GGA-PBEsol run on ScInGa2N4 in Imma finished: volume = 11 Å³/atom
SevenNet-0 (machine-learned potential) run on body-centered cubic Li finished: volume = 20 Å³/atom [expt.: volume 21.05 Å³/atom (20 K, diffraction)]
GGA-PBE run on TiTaC2 in R-3m, neutral C vacancy (next to 6 Ta), 32-atom cell, from the pure elements (remark: doubtful: it includes the strain energy of another functional's geometry) finished: E_form = 0.6 eV
optB86b-vdW run on HfO2 in P42/nmc, neutral Hf vacancy, under -3% of biaxial strain in the (001) plane, 24-atom cell, O-rich (remark: doubtful: it includes the strain energy of another functional's geometry) finished: E_form = 5.2 eV